| formula | symmetry | system | theory | remark | result | experiment |
|---|---|---|---|---|---|---|
| Ni₃Sn₄ | #166 | - | r2SCAN+SOC | - | density of states within about 0.4 eV of the Fermi level 0.386 states/eV per atom | - |
| As₂HgK₂Na₂(112̄0) | #166 | 5.3 Å slab | BLYP | - | ionization potential 2.20 eV | - |
| Li2AcBS4 | I-42m | - | HSE06 | - | formation energy -1.49 eV/atom | - |
| Ra4TeSH4 | Cmmm | - | vdW-DF2 | - | calculated band gap 1.92 eV | - |
| CsHg₂InTe₄ | #23 | neutral Hg interstitial, 32-atom supercell, elemental reference states | PBEsol | - | formation energy 0.02 eV | - |
| Hf₂S₁₀TiV₂ | #164 | neutral S-site vacancy (site 2 of 5), supercell of 45 atoms | HSE06 | - | density of states within about 0.4 eV of the Fermi level 0.137 states/eV per atom; spin polarisation near the Fermi level 95.24 %; net spin moment of the cell 8 μB; largest spin moment on one atom 1.174 μB | - |
| BiCsNaTl | #160 | neutral Na-site vacancy, supercell of 32 atoms | r2SCAN | - | mean outward shift of the defect site's first shell of neighbours -0.159 Å; largest shift of a host atom 0.266 Å | - |
| ZrTi2TaN4 | P2/m | Sn substituting for Zr, 1 in 4 | r2SCAN+SOC | - | substitution energy 6.51 eV | - |
| AlS₃Si | #162 | - | r2SCAN | - | hole mass (harmonic mean over directions) 0.501 m_e; shear modulus (Hill average) 48.53 GPa; Young's modulus (Hill average) 119.7 GPa; elastic constant C11 175.9 GPa; elastic constant C12 49.07 GPa; elastic constant C13 34.49 GPa | - |
| GePt₂Y | #62 | In-on-Ge substitution, 1 in every 8 substituted | PET-OMat-S (machine-learned potential) | - | substitution energy 0.84 eV | - |
| As₄Pd₂Pt₂Zr₃ | #42 | - | HSE06 | - | calculated band gap 1.15 eV | - |
| YGaGe | P3m1 | - | r2SCAN | - | formation energy -0.74 eV/atom | - |
| O₂Te | #43 | - | HSE06 | - | volume 16.4 Å³/atom | O2Te (P41212): volume = 14.66 Å³/atom (diffraction) |
| AuGeP₂(110) | #122 | 3.9 Å slab | r2SCAN | - | mean distance to the nearest neighbour 2.273 Å; distance between the film's outermost nuclei 2.505 Å; shortest distance between two atoms 2.244 Å | - |
| B8N3P4As | Pmm2 | - | CAM-B3LYP | - | calculated widest gap near the Fermi level 4.337 eV; calculated gap between filled and empty levels 4.337 eV | - |
| CsLiCl2 | P4/nmm | Te substituting for Cl (6-fold site), 1 in 16 | SevenNet-l3i5 (machine-learned potential) | - | substitution energy 3.24 eV | - |
| Mg₂O₄Ti | #55 | neutral Ti-site vacancy, 28-atom supercell, elemental reference states | PBEsol | - | formation energy 15.39 eV | - |
| AsF₄N₂P | #8 | - | LDA | - | formation energy -1.54 eV/atom | - |
| HfPt2 | I4/mmm | - | PET-OMAD-S (machine-learned potential) | - | shear modulus (Hill average) 57.85 GPa; Young's modulus (Hill average) 158.5 GPa; elastic constant C11 239.0 GPa; elastic constant C12 204.6 GPa; elastic constant C13 158.6 GPa; elastic constant C33 304.9 GPa | - |
| Ir₂PtZr | #123 | neutral Pt-site vacancy, supercell of 32 atoms | HSE06 | - | density of states within about 0.4 eV of the Fermi level 0.428 states/eV per atom | - |
| Al₉Cu₂Pt₄ | #2 | neutral Al-site vacancy (next to 6 Al and 5 Pt), 30-atom supercell, elemental reference states | PBEsol | - | formation energy 2.37 eV | - |
| V2RhPt3 | Pmm2 | (110) surface, 8.7 Å film | SG4 | doubtful: it includes the strain energy of another functional's geometry | surface energy 2.44 J/m2 | - |
| AgNaRaS₄Si | #5 | - | r2SCAN | - | onset of strong absorption (10 per μm) 3.640 eV; reflectance at 589 nm 16.08 %; refractive index at 589 nm 2.339; extinction coefficient at 589 nm 0.000; refractive index at 193 nm 2.460; extinction coefficient at 193 nm 1.436 | - |
| zircon-type CrO₄Pr(110) | - | 5.1 Å slab | PBEsol+SOC | - | calculated band gap 0.00 eV | - |